Computed values

[SOGGA] chalcopyrite copper aluminum sulfide (I-42d), point defect Hg_Cu, Hg doping level: 6.25% (remark: doubtful: the moment doesn't fit the electron count, so bands are partly filled on this k-mesh): theoretical widest gap near the Fermi level = 1.136 eV, theoretical gap between filled and empty levels = 0.000 eV [experiment: undoped CuAlS2 (I-42d): band gap 3.49 eV (300 K, optical)]
[PET-MAD-S 1.6 (machine-learned potential)] AlB2P2As (C2): bulk modulus = 117 GPa
[HSE06] Ti4Ir7Si6 (Im-3m), Sc substituting for Ti, 1 in 8: substitution energy = -1.41 eV
[LDA] ReSi5N8 (P1), two widely spaced dopants (remark: doubtful): theoretical widest gap near the Fermi level = 1.435 eV